Computed values

In the lab, Ta2O5 (β, orthorhombic) shows a density of 8.18 g/cm³. GGA-PBEsol predicts that ditantalum pentoxide (space group #65) has a unit cell dimension a of 3.845 angstrom, a lattice parameter b of 13.02 angstrom, a c of 3.865 angstrom, a crystal density of 7.585 g/cc, a nearest-neighbor distance averaged over all atoms of 1.936 angstrom and a shortest O–X distance (X in the first shell) of 1.903 angstrom.

revPBE gives Fe₃Pt₂Co₃ (space group #115) a near-Fermi-level density of states (DOS, window half-width ≈ 0.2 eV) of 0.959 states/eV per atom, a spin polarisation in the vicinity of the Fermi level of -61.52 % and a max. atomic spin moment m_s of 2.804 μ_B.

PBE+D3(BJ) predicts that PbSiN2 (space group P3m1) has a hole effective mass m_h* harmonically averaged over directions of 0.439 m₀.

GGA-PBEsol gives Zn2SeTe (space group R3m) (-3% biaxial strain in the (0001) plane, other dimensions held) a total energy per atom referenced to zero strain of 22.09 meV atom⁻¹ and a mean biaxial stress (tension positive) of -4.698 GPa.

DFT-LDA predicts that Mn4Ni3Pd (space group Im-3m) has a crystal density of 8.931 g/cc, a nearest-neighbor distance averaged over all atoms of 2.475 angstrom, a unit cell dimension a of 5.716 angstrom and a mean bond length between the Ni site and its 8 nearest neighbours of 2.475 angstrom.

GGA-PBE predicts that Ga₄PAsSb₂ (space group #1) has a mean atomic volume of 26.0 A^3/atom.

r2SCAN0 gives Tl₃VSe₄ (space group #217) (-4.5% isotropic strain within the (001) plane) a calculated energy gap of 2.74 eV.

In the lab, WSe2 (P63/mmc) at ambient pressure shows a band gap of 1.16 eV (single crystal, indirect, photocurrent spectroscopy). r²SCAN gives 2H-WSe2 (space group P63/mmc) (at 1.5 GPa) a calculated energy gap of 0.89 eV.

rev-vdW-DF2 gives HfMoSe4 (space group P-3m1) (-0.75% biaxial strain in the (0001) plane) a near-Fermi-level density of states (DOS, window half-width ≈ 0.4 eV) of 0.194 states/eV per atom.

GGA-PBEsol predicts that Pb₂ZrSnO₆ (space group #99) (same cell size and shape as Pb₂ZrTiO₆) (remark: without LO-TO splitting) has a maximum zone-center phonon frequency (no LO-TO splitting) of 838 cm^-1.

GGA-PBEsol predicts that an isolated sheet of Hf₂SSe₃ has an electron affinity (EA) of 5.05 eV.

GGA-PBEsol predicts that Al₆P₅As (space group #156) (same cell size and shape as Ga₆P₅As) has a static dielectric constant ε_0 of 10.6.

WC predicts that Ti5NiBSi2 (space group Amm2) (+2% biaxial strain in the (001) plane, other dimensions held) has a near-Fermi-level density of states (DOS, window half-width ≈ 0.2 eV) of 0.973 states/eV per atom, a total energy per atom referenced to zero strain of 13.31 meV atom⁻¹ and a mean biaxial stress (tension positive) of 7.112 GPa.

MACE-MPA-0 (machine-learned potential) gives Ba₂SnPbO₆ (space group #123) an isotropic shear modulus μ (Hill approximation) of 65.28 GPa, a VRH Young's modulus of 164.3 GPa, a second-order elastic constant C11 of 214.6 GPa, a second-order elastic constant C12 of 66.41 GPa, a second-order elastic constant C13 of 61.45 GPa and a second-order elastic constant C33 of 212.2 GPa.

GFN1-xTB (tight binding) predicts that PtSe (space group #216) has a mean atomic volume of 23.6 A^3/atom.

GGA-PBEsol gives Nb₃VSe₆ (space group #182) a net magnetic moment μ of 0.20 μB/atom.

As measured, unstrained InAs (zinc blende, F-43m) has a highest zone-centre phonon of 217.3 cm⁻¹ (300 K, Raman). PET-OMat-S (machine-learned potential) gives zinc-blende indium monoarsenide (strained +6.75% in shear between [001] and [110]) (remark: without LO-TO splitting) a maximum zone-center phonon frequency (no LO-TO splitting) of 203 cm^-1.

MACE-MPA-0 (machine-learned potential) gives MnIn₂TiO₆ (space group #187) (-1% uniaxial strain parallel to [11-20]) a total energy per atom referenced to zero strain of 0.422 meV atom⁻¹ and a uniaxial stress σ (positive in tension) of -1.076 GPa.

r²SCAN gives NaMnVF6 (space group P42nm) (+1% biaxial strain in the (001) plane, other dimensions held) a max. atomic spin moment m_s of 4.609 μ_B and a mean biaxial stress (tension positive) of 1.625 GPa.

DFT-LDA gives ZrHfSe₄ (space group #59) a crystal density of 7.164 g/cc, a nearest-neighbor distance averaged over all atoms of 2.644 angstrom, a unit cell dimension a of 4.543 angstrom, a lattice parameter b of 4.543 angstrom, a c of 13.15 angstrom and a mean bond length between the Se site and its 10 nearest neighbours of 3.089 angstrom.

r²SCAN gives CSi₃ (space group #156) a near-Fermi-level density of states (DOS, window half-width ≈ 0.2 eV) of 0.199 states/eV per atom and a mean magnitude of the group velocity on the Fermi surface of 5.427 10⁵ m/s.

PBEsol+D3(BJ) gives InGaSe₂ (space group #160) (+2% equibiaxial strain in (0001), other strain components zero) (remark: doubtful: the gap is so narrow that the bands may be crossed or inverted) a calculated energy gap of 0.09 eV.

In the lab, SnO2 (rutile, P42/mnm) shows a highest zone-centre phonon of 776 cm⁻¹ (B2g Raman). GGA-PBEsol gives anatase-type tin(IV) oxide (space group #141) (remark: without LO-TO splitting) a maximum zone-center phonon frequency (no LO-TO splitting) of 722 cm^-1.

optB88-vdW predicts that AuSn₂Sb₂ (space group #41) (remark: doubtful) has a near-Fermi-level density of states (DOS, window half-width ≈ 0.2 eV) of 0.494 states/eV per atom.

GGA-PBEsol predicts that a sheet of Nb4S3O5 has a near-Fermi-level density of states (DOS, window half-width ≈ 0.2 eV) of 0.482 states/eV per atom.

SevenNet-l3i5 (machine-learned potential) gives TiMo₆ (space group #69) (remark: without LO-TO splitting) a maximum zone-center phonon frequency (no LO-TO splitting) of 233 cm^-1.

GGA-PBEsol predicts that a sheet of MoWS2Te2 has a calculated energy gap of 1.20 eV.

GGA-PBEsol gives HfZrNb₂Si₄ (space group #47) (P = 9 GPa) a unit cell dimension a of 3.646 angstrom, a lattice parameter b of 4.510 angstrom, a c of 7.502 angstrom, a crystal density of 7.643 g/cc, a nearest-neighbor distance averaged over all atoms of 2.595 angstrom and a shortest Si–X distance (X in the first shell) of 2.573 angstrom.

GGA-PBE predicts that LuScAl₂O₆ (space group #123) (P = 2.5 GPa) has a unit cell dimension a of 5.156 angstrom, a c of 3.647 angstrom, a crystal density of 6.334 g/cc, a nearest-neighbor distance averaged over all atoms of 1.974 angstrom and a mean bond length between the Sc site and its 12 nearest neighbours of 2.577 angstrom.

GGA-PBE predicts that MgZn₂O₃ (space group #156) has a formation energy from the elements of -1.98 eV/atom.

In experiments on Ba2BiTaO6 (R-3), the band gap is 3.2 eV (film, 40 nm, optical absorption). GGA-PBE gives Ba₂BiTaO₆ (space group #25) (uniaxial strain ∥ [001]: +3%, transverse dimensions constant) a calculated energy gap of 2.17 eV.

HSE06@PBE predicts that HfZrCl8 (space group P2) has a calculated smallest valence-to-conduction band gap at the same k-point of 5.221 eV.